Simulation summary

Experimentally, In0.75Ga0.25P (P63mc) has a band gap of 1.6 eV (nanostructure, 10 K, photoluminescence assigned to band-to-band emission). HSE06 gives In3GaP4 in P-43m a calculated bandgap of 1.70 eV.

When unstrained Ba2ZrTiO6 (alloy, Pm-3m) is measured, the band gap is 3.3 eV (diffuse reflectance). SCAN gives Ba2ZrTiO6 in P4/mmm (-1% [110] uniaxial strain) a calculated bandgap of 2.33 eV.

PET-MAD-S 1.6 (machine-learned potential) gives NbW7 in P2/m a mean atomic volume of 16.2 Å³ per atom.

SevenNet-l3i5 (machine-learned potential) predicts that Ta2O5 in Cmmm (+1.6% [010] uniaxial strain) has a ΔE vs. the undeformed cell of 2.676 meV/atom and a stress along the uniaxial loading direction (positive for tension) of 3.732 GPa.